cubic PbVO3, ferromagnetic configuration / revPBE (remark: doubtful: it includes the strain energy of another functional's geometry) / formation energy per atom: -1.72 eV per atom
WSiC2 (P3m1), -2% biaxial strain in the (0001) plane / DFT-PBEsol / calculated bandgap energy: 0.00 eV
Ca1 Ge4 Hf1 Ru4 (C2/m) / MACE-MPA-0 (machine-learned potential) / min. optical phonon freq. at Γ (imag. as negative): -36.35 cm⁻¹
Cd1 S1 Se1 Zn1 (Pmm2), +1.5% equibiaxial strain in (100) / DFT-PBEsol / min. optical phonon freq. at Γ (imag. as negative): 60.24 cm⁻¹
CuAl2-type AgIn2 / DFT-PBE / density: 7.997 g/cm^3 / mean nearest-neighbour (NN) spacing: 2.961 Å / a-axis lattice constant: 6.994 Å / c-axis lattice parameter: 5.731 Å / ⟨dNN⟩ (Ag site, 10-fold coordination): 2.981 Å [expt.: a = 6.883, c = 5.615 Å (CuAl2 type)]
Cd2FeClBr5 (P3m1), -2.25% biaxial strain in the (0001) plane / DFT (LDA) / calculated bandgap energy: 0.00 eV
Mo1 Re1 S2 Se2, two-dimensional structure / DFT-PBE / density of states within about 0.2 eV of the Fermi energy: 0.515 states/eV per atom
Al1 As2 Ga2 Sb1 (Cm), -2% equibiaxial strain in (001) / SCAN / calculated bandgap energy: 0.81 eV
AgAlO2 (R3m), at 4.5 GPa / PBE+D3(BJ) / cell volume per atom: 10.5 Å^3/atom [expt.: AgAlO2 (P63/mmc) at ambient pressure: volume 11.09 Å³/atom (diffraction)]
O4 Pd3 Zn1 (Pm-3n) / DFT-PBE / min. optical phonon freq. at Γ (imag. as negative): -272.3 cm⁻¹
Sb4Se3Te3, sheet / DFT-r2SCAN / a-axis lattice constant: 4.160 Å / unit-cell parameter b: 7.214 Å / mean nearest-neighbour (NN) spacing: 2.887 Å / thickness d from the bottommost to the topmost atom: 7.281 Å / minimum first-shell distance around Te: 2.903 Å / maximum distance from Te to its first-shell neighbors: 3.186 Å
CsCl-type YZn / DFT-PBE / a-axis lattice constant: 3.580 Å / density: 5.586 g/cm^3 / mean nearest-neighbour (NN) spacing: 3.100 Å [expt.: a = 3.577 Å (CsCl type, 298 K)]